Calculated properties

Crystal & Symmetry & Case & Theory & Remark & Result & experimental value \\
\hline
TiRb2Cl4Br2 & I4/mmm & - & r2SCAN+D3(BJ)-ATM & - & enthalpy of formation -2.08 eV atom⁻¹ & - \\
ZrHfN2O (1 0 0) surface & I4mm & 4.0 Å film & DFT (LDA) & - & electron affinity χ 2.11 eV & - \\
As2Te3 (arsenic(III) telluride) & P-1 & Si_As defect, 1 in 18 & HSE06+D3(BJ) & - & energy of substitution 0.25 eV & - \\
TlAlF4 (thallium tetrafluoroaluminate) & C2/c & neutral V_F defect (2-fold site), 24-atom cell & DFT (LDA) & - & total spin moment per cell 0.930 Bohr magnetons; largest local magnetic moment (spin contribution) 0.390 Bohr magnetons & - \\
LaCe3In2Ge4 & Amm2 & - & DFT (PBEsol) & - & computed energy band gap 0.00 eV & - \\
intermetallic CaSn2Bi2 (10-11) surface & R-3m & 11.6 Å film & DFT (LDA) & - & near-Fermi-level density of states (DOS, window half-width ≈ 0.2 eV) 0.467 states/eV per atom & - \\
intermetallic YAgAl & P-6m2 & - & DFT (r2SCAN) & - & lattice parameter a 4.608 Å; c-axis length 7.058 Å & - \\
intermetallic CaLa2Zn & P4/mmm & neutral La_Ca defect, 32-atom cell, from the pure elements & DFT (PBEsol) & - & E_f 0.08 eV & - \\
Ga2In2BAs5 & I-4m2 & - & HISS & - & computed energy band gap 0.90 eV & - \\
intermetallic TiV2Ir & F-43m & Cr_V defect (next to 4 Ti and 4 V), 1 in 16 & HISS & - & near-Fermi-level density of states (DOS, window half-width ≈ 0.4 eV) 0.637 states/eV per atom & - \\
intermetallic Ru3Ga2Al (0 1 0) surface & Cmmm & 6.3 Å film & TM & - & E_vac − E_F 4.67 eV & - \\
intermetallic Zr3Ti5Au2Ag2 & Imm2 & - & DFT (r2SCAN) & - & average volume per atom 18.7 Å3/atom & - \\
ZnSnSbBi & R3m & (11-20) surface, 4.5 Å film & EV93 & - & electron affinity χ 3.63 eV & - \\
MoRu2Ni & Imm2 & (100) surface, 6.8 Å film & DFT (PBEsol) & - & E_vac − E_F 4.49 eV & - \\
europium ruthenium arsenide EuRu2As2 & - & (101) surface slab, about 8 Å thick, with P for the outermost As & DFT (r2SCAN) & - & near-Fermi-level density of states (DOS, window half-width ≈ 0.2 eV) 0.971 states/eV per atom; near-E_F spin polarization 44.79 %; largest local magnetic moment (spin contribution) 6.496 Bohr magnetons & - \\
ScCuO2 & - & (11-20) film, about 10 Å thick, with Y for the outermost Sc & optPBE-vdW & - & computed energy band gap 1.58 eV & - \\
magnesium yttrium arsenide Mg2YAs2 & P-3m1 & (0001)-oriented surface, 13.7 Å film & hybrid DFT (HSE06) & doubtful: it includes the strain energy of another functional's geometry & E_surf 0.67 J/m^2 & - \\
hafnium titanium niobium oxide Hf3Ti2NbO10 & Cm & - & DFT (r2SCAN) & - & lattice parameter a 10.11 Å; cell length b 3.880 Å; c-axis length 10.72 Å & - \\
strontium calcium oxide Sr4CaO5 & I4/m & (0 0 1)-oriented surface, 7.6 Å film & N12-SX & - & ionisation energy 4.29 eV & - \\
intermetallic Hf5In3 & P63/mcm & - & DFT (r2SCAN) & - & near-Fermi-level density of states (DOS, window half-width ≈ 0.4 eV) 0.760 states/eV per atom & - \\
NaFeO6I & P312 & (11-20) surface, 10.0 Å film & vdW-DF2 & - & magnetic moment per atom 0.22 μB/atom & - \\
yttrium copper telluride Y2CuTe & P21/m & Li_Cu defect, 1 in 8 & PET-OMat-S (machine-learned potential) & - & energy of substitution 0.82 eV & - \\
ScSeCl & Pmmn & - & GW (G0W0@r2SCAN) & - & computed E_g^dir 3.030 eV & - \\
intermetallic TaTi2NbAl4 & I4/mmm & - & PET-OMAD-S (machine-learned potential) & - & compression modulus 127 GPa & - \\
TaPd9Zn2 & P4/mmm & neutral Pd vacancy (site 1 of 4), 48-atom cell, from the pure elements & r2SCAN+SOC & doubtful: it includes the strain energy of another functional's geometry & E_f 1.79 eV & - \\
CoPdO2 delafossite & - & neutral Co_Pd defect, 28-atom cell, from the pure elements & DFT (r2SCAN) & - & E_f 0.01 eV & - \\
PtS2 & Pbca & - & r2SCAN+rVV10 & - & average volume per atom 20.0 Å3/atom & PtS2 (P-3m1): volume = 18.26 Å³/atom (diffraction) \\
Ge8Si5C3 & Cm & As_Si defect (site 1 of 5), 1 in 15 & HISS & - & near-Fermi-level density of states (DOS, window half-width ≈ 0.4 eV) 0.098 states/eV per atom & - \\
YSI & Pmmn & sheet, 2 layers & rVV10 & - & cleavage energy E_cl 0.27 J/m^2 & - \\
AlHgSCl & P3m1 & - & DFT (PBEsol) & doubtful: it relaxed to a cell whose proportions differ from the given one's by over 8% & lowest optical phonon frequency at Γ (imaginary shown as negative) 18.74 cm⁻¹ & - \\
iron germanide Fe3Ge2 & R-3m & - & DFT (r2SCAN) & doubtful & compression modulus 122 GPa & - \\
Mg2IrAl3 & P63/mmc & neutral Ir-on-Al antisite, 36-atom cell & HSEsol & - & near-Fermi-level density of states (DOS, window half-width ≈ 0.4 eV) 0.332 states/eV per atom & - \\